First-principles data

Compound, Space group, Case, Theory, Remark, Result, experimental value
rhombohedral CuIrS2, "R-3m, No. 166", "(11-20) surface, thickness t = 7.1 Å", DFT (PBEsol), -, IP 5.17 eV, -
AgF2, I4/mcm, -, r2SCAN-L, doubtful: the gap is so narrow that the bands may be crossed or inverted, computed band gap E_g 0.11 eV, "AgF2 (alpha-AgF2, Pbca): band gap 2.2 eV (ceramic, spectroscopic ellipsometry)"
tetragonal Y4ScAg5, "P4/mmm, No. 123", "(1 1 0) surface, thickness t = 5.0 Å", DFT (r2SCAN), -, surface energy σ 1.08 J m⁻², -
monoclinic AgCrTiS4, "P2/m, No. 10", "neutral chromium-on-titanium antisite, supercell size: 28 atoms", WC, -, computed energy gap between occupied and unoccupied states 0.000 eV, -
rhombohedral GaAlS3, "R32, No. 155", "neutral aluminum-on-gallium antisite, supercell size: 40 atoms", hybrid DFT (HSE06), -, computed width of the largest electronic gap close to E_F 2.397 eV; computed energy gap between occupied and unoccupied states 2.397 eV, -
BiTe2Br4, P-1, "I substituting for Te (site 2 of 2), 1 in 8", PBEsol+D3(BJ), -, total magnetization of the cell 1 μB; largest local magnetic moment (spin contribution) 0.356 μB, -
monoclinic Pb3Sn2Se4Te, "Cm, No. 8", "neutral lead-on-tin antisite (next to 6 Se), supercell size: 30 atoms", hybrid DFT (HSE06), -, computed width of the largest electronic gap close to E_F 0.662 eV; computed energy gap between occupied and unoccupied states 0.662 eV, -
rutile NiF2, P42/mnm, "O substituting for F, 1 in 16", DFT (PBEsol), "doubtful: the run may have ended in a false, metastable or unconverged electronic or spin state", substitutional energy 1.60 eV, -
monoclinic GaAlPSb, "Cm, No. 8", -, mBEEF, -, electron band mass 0.24 m₀, -
orthorhombic Pd3Bi, "Pmma, No. 51", "phosphorus on the bismuth site (site 2 of 2), 1 in every 8 substituted", r2SCAN+D3(BJ), -, substitutional energy 0.46 eV, -
orthorhombic Sc4ZrNi2Bi, "Fmmm, No. 69", "lead on the bismuth site, 1 in every 4 substituted", DFT (r2SCAN), -, average DOS within approximately ±0.4 eV of the Fermi level 0.964 states/eV per atom, -
orthorhombic YSc3Ge8, "C222, No. 21", -, DFT (PBEsol), -, volume per atom 19.7 A^3/atom, -
tetragonal AuCu3, "I4/mmm, No. 139", "(1 0 0) surface, thickness t = 7.4 Å", DFT (r2SCAN), -, nearest-neighbor distance averaged over all atoms 2.578 angstrom; film thickness (nucleus to nucleus) 5.716 angstrom; separation of the closest pair of atoms 2.558 angstrom, -
tetragonal La3Ag2Zn, "P4/mmm, No. 123", "(1 1 0) surface, thickness t = 7.9 Å", WC, -, WF 2.37 eV, -
PdTe2, P-3m1, "N substituting for Te, 1 in 18", SOGGA, -, average DOS within approximately ±0.4 eV of the Fermi level 0.502 states/eV per atom, -
tetragonal Ti5CuSb2, "I4/mcm, No. 140", "hafnium on the titanium site (6-fold site), 5% Hf doping", HSE12, -, average DOS within approximately ±0.4 eV of the Fermi level 0.564 states/eV per atom, -
monoclinic La4SiGeBr4, "P2/m, No. 10", -, r2SCAN+D3(BJ), doubtful, electron band mass 0.42 m₀, -
AgCu3, -, "slab cut parallel to the (110) plane, film thickness ~8 Å, {100}-oriented with respect to the parent cubic axes, In in place of the outermost Ag", DFT (PBEsol), -, average DOS within approximately ±0.2 eV of the Fermi level 0.377 states/eV per atom, -
Ba2Pd4SnSb3, P-4m2, "neutral Sb vacancy (5-fold site), 30-atom cell, from the pure elements", DFT (PBEsol), -, E_f 2.53 eV, -
tetragonal Zr2Pt3NiSi4, "P-4m2, No. 115", "zinc on the nickel site, 1 in every 4 substituted", DFT (r2SCAN), -, a-axis length 3.845 angstrom; cell length c 10.60 angstrom; average nearest-neighbor distance at the 4-coordinate dopant site 2.474 angstrom; per-atom volume change ΔV/V_0 0.643 %, -
orthorhombic FrPbBi, "Imm2, No. 44", "(0 1 0) surface, thickness t = 7.2 Å", optPBE-vdW, -, computed lowest direct band-gap energy E_dir 0.686 eV, -
rhombohedral AlBAs2, "R3m, No. 160", "(11-20) surface, thickness t = 7.3 Å", DFT (r2SCAN), -, surface energy σ 0.65 J m⁻², -
cubic Sc4Ir7Ge6, "Im-3m, No. 229", -, M06-SX, -, average DOS within approximately ±0.4 eV of the Fermi level 0.285 states/eV per atom, -
rhombohedral RbGdO2, "R-3m, No. 166", "(11-20) surface, thickness t = 5.3 Å", hybrid DFT (HSE06), -, electron affinity χ 1.21 eV, -
tetragonal Co2Cu5, "I4/mmm, No. 139", "(1 0 1) surface, thickness t = 10.0 Å", vdW-DF-cx, -, average DOS within approximately ±0.2 eV of the Fermi level 0.704 states/eV per atom; electron spin polarization in an energy window around E_F -51.53 %; largest local magnetic moment (spin contribution) 1.820 μB, -
VWIr2, P4/mmm, -, vdW-DF3-opt1, -, average DOS within approximately ±0.4 eV of the Fermi level 0.808 states/eV per atom, -
rhombohedral In3Se4, "R-3m, No. 166", "molybdenum on the indium site (6-fold site), 1 in every 12 substituted", DFT (r2SCAN), doubtful, total magnetization of the cell 2.93 μB, -
Pt2Al3, P-3m1, "Zn substituting for Pt, 3.57% Zn", DFT (PBEsol), -, average DOS within approximately ±0.4 eV of the Fermi level 0.179 states/eV per atom, -
lanthanum oxybromide (LaOBr), -, "slab cut parallel to the (101) plane, ≈14-Å-thick layer", DFT (PBEsol), -, electron affinity χ 1.06 eV, -
cubic TiV4W, "F-43m, No. 216", "niobium on the tungsten site, 1 in every 4 substituted", hybrid DFT (HSE06), doubtful: it includes the strain energy of another functional's geometry, substitutional energy 0.46 eV, -
tetragonal Mg2ZnN2, "I4/mmm, No. 139", "(1 1 0) surface, thickness t = 8.8 Å", DFT (PBEsol), -, surface energy σ 0.72 J m⁻², -
tetragonal Na2CdSiSe4, "I-42m, No. 121", "(0 0 1) surface, thickness t = 9.9 Å", DFT (PBEsol), -, electron affinity χ 5.48 eV, -